cubic potassium bismuthide (Fm-3m, no. 225) | r2SCAN meta-GGA | V/N: 40 Å^3/atom [experimental value: K3Bi (P63/mmc): volume 45.17 Å³/atom (diffraction)]
trigonal Ti2ScS4Cl3 (P-3, no. 147) | r²SCAN+D4 | V/N: 24 Å^3/atom
cubic Ru3ZrC (Pm-3m, no. 221) | r2SCAN meta-GGA | V/N: 14 Å^3/atom
Y2PdTe2 (P-3m1) | r²SCAN+rVV10 | V/N: 32 Å^3/atom
tetragonal Fe2LuB2 (I4/mmm, no. 139), spin polarisation off | r2SCAN meta-GGA | V/N: 11 Å^3/atom
trigonal PtAg2Br6 (P-31m, no. 162) | r²SCAN+rVV10 | V/N: 25 Å^3/atom
hexagonal YHSe (P-6m2, no. 187) | HSE06 hybrid DFT | V/N: 17 Å^3/atom
Ba2ZnMoO6 (Fm-3m) | HSE06 hybrid DFT | V/N: 13 Å^3/atom
tetragonal HfBa2Se4 (I4/mmm, no. 139) | r²SCAN+rVV10 | V/N: 31 Å^3/atom
orthorhombic ZrSiH (Cmcm, no. 63) | r2SCAN meta-GGA | V/N: 12 Å^3/atom
GeTe (R-3m) | r²SCAN+rVV10 | V/N: 28 Å^3/atom [experimental value: GeTe (Fm-3m): volume 27.16 Å³/atom (diffraction)]
monoclinic In11LuP12S48 (P2, no. 3), spin polarisation off | r²SCAN+rVV10 | V/N: 24 Å^3/atom
monoclinic GaMg3Sb3 (P2/m, no. 10) | r2SCAN meta-GGA | V/N: 30 Å^3/atom
RbPt4Si4 (I4/m) | r²SCAN+rVV10 | V/N: 18 Å^3/atom
monoclinic GaCs2IBr6 (C2/c, no. 15) | r²SCAN+rVV10 | V/N: 38 Å^3/atom
orthorhombic K2LiS3C3N3 (Pna21, no. 33) | r2SCAN meta-GGA | V/N: 20 Å^3/atom
anti-Th3P4-type La4Sb3 | DFT (PBEsol) | V/N: 31 Å^3/atom [experimental value: volume 32.08 Å³/atom (diffraction)]
rhombohedral PdNiMg2Sb2 (R3m, no. 160) | r²SCAN+rVV10 | V/N: 19 Å^3/atom
tetragonal thorium diantimonide (I4/mmm, no. 139) | r²SCAN+rVV10 | V/N: 29 Å^3/atom [experimental value: ThSb2 (P4/nmm): volume 28.97 Å³/atom (diffraction)]
OsBe2 (P63/mmc) | r2SCAN meta-GGA | V/N: 10 Å^3/atom
trigonal Ga2Tl2Sb2O7 (P-3m1, no. 164) | r2SCAN meta-GGA | V/N: 19 Å^3/atom
orthorhombic AgPd2Sr2 (Immm, no. 71) | r2SCAN meta-GGA | V/N: 24 Å^3/atom
trigonal BiTe2 (P-3m1, no. 164) | vdW-DF3-opt2 | V/N: 34 Å^3/atom
monoclinic AuK7C58 (P2/m, no. 10) | r2SCAN meta-GGA | V/N: 13 Å^3/atom
monoclinic Cr3Tl2RbO12 (C2/m, no. 12) | r²SCAN+rVV10 | V/N: 16 Å^3/atom
tetragonal actinium oxybromide (P4/nmm, no. 129) | r²SCAN+rVV10 | V/N: 23 Å^3/atom [experimental value: volume 22.62 Å³/atom (diffraction)]
monoclinic Li2P2S6 (C2/m, no. 12) | r²SCAN+D4 | V/N: 21 Å^3/atom [experimental value: volume 20.67 Å³/atom (diffraction)]
BaPtC3 (P6/mmm) | r2SCAN meta-GGA | V/N: 16 Å^3/atom
orthorhombic Zn4BaAs2 (Cmmm, no. 65) | r²SCAN+rVV10 | V/N: 20 Å^3/atom
tetragonal yttrium disulfide (P4/nmm, no. 129) | r2SCAN meta-GGA | V/N: 20 Å^3/atom
monoclinic Au2S3O12 (Cc, no. 9) | r²SCAN+rVV10 | V/N: 18 Å^3/atom
orthorhombic CdSr2As2 (Pmmn, no. 59) | HSE06 hybrid DFT | V/N: 29 Å^3/atom [experimental value: CdSr2As2 (Cmc21): volume 28.52 Å³/atom (150 K, diffraction)]